First-principles data

PBEsol predicts that LaAuTe2 in C2/m, monoclinic (remark: without LO-TO splitting) has a highest zone-center phonon frequency of 179 cm-1. LDA gives lonsdaleite Si (-1.5% equibiaxial strain in (0001)) a volume of 19.1 Å³/atom. In experiments on unstrained Si (Fd-3m), the volume is 20.02 Å³/atom (298 K, diffraction). PBEsol gives LaZn4In in Cmmm (on the lattice of LaCu4In) a phonon-limited resistivity at 300 K of 15.3 μΩ cm. SG4 gives MgLa3O in Pm-3m, cubic a lowest optical phonon at the zone centre (negative if imaginary) of 78.25 cm⁻¹. r²SCAN gives LuSc3O6 in R3, rhombohedral (lattice parameters set to LaSc3O6 values) (remark: without LO-TO splitting) a highest zone-center phonon frequency of 600 cm-1. PBEsol predicts that ordered Hf0.5Zr0.5O2 in P21/m, monoclinic (lattice parameters set to HfTiO4 values) has a mean distance to the nearest neighbour of 1.964 Å and a mean distance from the Zr site to its 5 nearest neighbours of 2.021 Å. DD-RSH-CAM predicts that CdS in R3m (+2.25% biaxial strain in the (0001) plane) has a calculated band gap of 2.53 eV. Experiment gives unstrained CdS (P63mc) a band gap of 2.42 eV. PBEsol gives Lu2C3N6 in R-3c, rhombohedral (uniaxial ε_[1-100] = +1.6%, ε⊥ = 0) an energy relative to the unstrained cell of 1.034 meV/atom and a uniaxial stress, positive in tension of 1.372 GPa. r²SCAN predicts that BiTaO4 in I41/a, tetragonal has a lowest optical phonon at the zone centre (negative if imaginary) of 59.92 cm⁻¹, a mean electronic relative permittivity of 5.460, a long-wavelength refractive index (mean over directions) of 2.337 and a birefringence (extraordinary less ordinary index) of -0.096. r²SCAN gives Y2Ga2AlSb5 in R3m, rhombohedral (remark: without LO-TO splitting) a highest zone-center phonon frequency of 309 cm-1. PBEsol predicts that Sr2CoIrIn4 in Amm2, orthorhombic has a volume of 23.0 Å³/atom. HSE06 predicts that TaIrCu in Cmcm has a calculated band gap of 0.00 eV. HSE06 predicts that BaMgAu2V2O8 in P-3, trigonal (lattice parameters set to BaMgAg2V2O8 values) has a mean distance to the nearest neighbour of 1.893 Å and a mean distance from the Au site to its 4 nearest neighbours of 2.340 Å. PET-OMat-S (machine-learned potential) predicts that Y2ScMg in P4mm (remark: without LO-TO splitting) has a highest zone-center phonon frequency of 223 cm-1. PET-OMAD-S (machine-learned potential) predicts that CdZn2SSe2 in I-4m2, tetragonal has a lowest optical phonon at the zone centre (negative if imaginary) of 48.48 cm⁻¹. PBEsol predicts that HfAg5 in P4/mmm, tetragonal (+2% biaxial strain in (001), no Poisson relaxation) has a lowest optical phonon at the zone centre (negative if imaginary) of 54.47 cm⁻¹. MACE-MPA-0 (machine-learned potential) predicts that GaAlNSb in Pmn21, orthorhombic (remark: doubtful: it relaxed to a cell whose proportions differ from the given one's by over 8%) has a shear modulus (Hill average) of 21.15 GPa, a Young's modulus (Hill average) of 53.94 GPa, a Poisson's ratio (Hill average) of 0.275, a longitudinal speed of sound in a polycrystal of 3.752 km/s, a transverse speed of sound in a polycrystal of 2.090 km/s and an elastic Debye temperature of 255.5 K. PBEsol gives PbSn2HgTe4 in P2/m, monoclinic a volume of 30.6 Å³/atom. rev-vdW-DF2 predicts that LaOsSi3 in I4mm, tetragonal (-1% equibiaxial strain in (001)) has a volume of 18.1 Å³/atom. vdW-DF-cx gives D019 YAl3 a volume of 19.4 Å³/atom. rVV10 gives BrCl in Cmcm, orthorhombic a lattice constant a of 6.482 Å, a lattice constant b of 4.444 Å, a lattice constant c of 7.906 Å, a density of 3.364 g/cm³, a mean distance to the nearest neighbour of 2.446 Å and a mean distance from Cl to its 2 nearest neighbours of 2.446 Å. r²SCAN predicts that Zr2Si in I4/mcm, tetragonal (-0.8% equibiaxial strain in (001)) has a volume of 19.2 Å³/atom. As measured, unstrained Zr2Si (I4/mcm) has a volume of 19.39 Å³/atom (diffraction). PBEsol gives CSi7 in R3, rhombohedral a density of states within about 0.2 eV of the Fermi level of 0.162 states/eV per atom. HSE06+D3(BJ) predicts that Zr2PtS3Se3 in P3m1 has a volume of 21.2 Å³/atom. LDA gives Y4MnFeZn2C2 in I4/mmm, tetragonal a net magnetic moment of 0.00 μB/atom. PBEsol predicts that ordered Hf0.2Ti0.8Se2 in P-3m1, trigonal has a density of states within about 0.4 eV of the Fermi level of 0.358 states/eV per atom. OFR2 gives InBNAs in R3m, rhombohedral a volume of 14.9 Å³/atom. HSE06 predicts that CaMnCl6 in C2, monoclinic has a calculated band gap of 2.03 eV. HSE06 gives SrCaHgF6 in Imm2 (remark: doubtful: it includes the strain energy of another functional's geometry) an energy of mixing from Ca2HgF6 and Sr2HgF6 in the Immm structure of 5.318 meV/atom. PBEsol predicts that NbTaV in Imma, orthorhombic has a volume of 16.6 Å³/atom. LDA gives LaAuGe in P-6m2, hexagonal (remark: doubtful: it includes the strain energy of another functional's geometry) a formation energy of -0.85 eV/atom. HSE06 predicts that BaRuPb2O6 in R-3, rhombohedral (lattice parameters set to CaRuPb2O6 values) has a net magnetic moment of 0.20 μB/atom.